{"formula": "Fe₂Co₃Ge(101̄0)", "sg": "#164", "case": "film 3.4 angstroms in thickness", "xc": "r²SCAN", "surface energy σ [J/m2]": 2.4}
{"formula": "MnI₄", "sg": "#2", "case": "vanadium incorporated on the Mn sublattice, 1 in every 6 substituted", "xc": "LDA", "remark": "doubtful: the moment doesn't fit the electron count, so bands are partly filled on this k-mesh", "M_tot per cell [μB]": 16.25, "highest spin magnetic moment among all atomic sites [μB]": 3.206}
{"formula": "Cs4IrO4", "sg": "C2/m", "case": "(010) surface, 13.3 Å film", "xc": "PBEsol", "electron affinity χ [eV]": 2.7}
{"formula": "Ba₂In₂O₅", "sg": "#46", "case": "Tl incorporated on the In sublattice (4-fold site), 12.5% Tl-doped", "xc": "r²SCANh", "calculated maximum gap around the Fermi energy [eV]": 1.913, "calculated E_gap (HOMO-LUMO) [eV]": 1.913, "experimental value": "Ba2In2O5 (Ima2): optical gap 2.94 eV (at an unstated temperature, by diffuse reflectance spectroscopy, on a polycrystal)"}
{"formula": "Li₂S(112̄0)", "sg": "#194", "case": "film 5.8 angstroms in thickness", "xc": "r²SCAN", "average nearest-neighbor distance [Å]": 2.297, "height difference between the highest and lowest nuclei in the film [Å]": 3.818}
{"formula": "chalcopyrite AgInS2", "sg": "I-42d", "case": "V substituting for Ag, 25% V", "xc": "PBEsol", "remark": "doubtful: the moment doesn't fit the electron count, so bands are partly filled on this k-mesh", "M_tot per cell [μB]": 2.332, "highest spin magnetic moment among all atomic sites [μB]": 1.693}
{"formula": "RbO₈", "sg": "#123", "case": "neutral missing O atom, supercell of 36 atoms", "xc": "r²SCAN+D3(BJ)", "mean density of states in a window of roughly ±0.4 eV centred on E_F [states/eV per atom]": 0.358}
{"formula": "Ag₂CO₃", "sg": "#11", "case": "Pt incorporated on the Ag sublattice, 1 in every 12 substituted", "xc": "TPSS", "remark": "doubtful: it includes the strain energy of another functional's geometry", "substitutional energy [eV]": 1.3}
{"formula": "MgBi₄O₈", "sg": "#2", "xc": "PBEsol", "K_0 [GPa]": 87}
{"formula": "Mg₃BN₃", "sg": "#123", "case": "Ge incorporated on the B sublattice, 1 in every 8 substituted", "xc": "HSE06", "remark": "doubtful", "M_tot per cell [μB]": 0.000, "highest spin magnetic moment among all atomic sites [μB]": 0.007}
{"formula": "Au₆In₂BiSb₃", "sg": "#6", "xc": "PET-OMat-S (machine-learned potential)", "K_0 [GPa]": 74}
{"formula": "Mg₂SiO₄", "sg": "#164", "case": "Sc incorporated on the Mg sublattice (site 1 of 2), 1 in every 8 substituted", "xc": "mBJ", "calculated maximum gap around the Fermi energy [eV]": 5.677, "calculated E_gap (HOMO-LUMO) [eV]": 1.302, "experimental value": "undoped Mg2SiO4 (forsterite, Pnma): band gap 8.8 eV (298 K, approximate value)"}
{"formula": "MnAl₅", "sg": "#11", "case": "Pb incorporated on the Al sublattice (site 4 of 4), 1 in every 30 substituted", "xc": "PBEsol", "substitutional energy [eV]": 1.1}
{"formula": "Mg4TiSiO8", "sg": "C2/m", "case": "neutral O vacancy (next to 3 Mg and 1 Ti), 28-atom cell", "xc": "B1WC", "calculated maximum gap around the Fermi energy [eV]": 2.552, "calculated E_gap (HOMO-LUMO) [eV]": 1.106}
{"formula": "Ca₃Pd₂Sn₃(010)", "sg": "#12", "case": "film 4.6 angstroms in thickness", "xc": "BEEF-vdW", "remark": "doubtful", "mean density of states in a window of roughly ±0.2 eV centred on E_F [states/eV per atom]": 0.448}
{"formula": "Pt3Zn2", "sg": "R-3m", "xc": "PBEsol", "mean density of states in a window of roughly ±0.2 eV centred on E_F [states/eV per atom]": 0.525}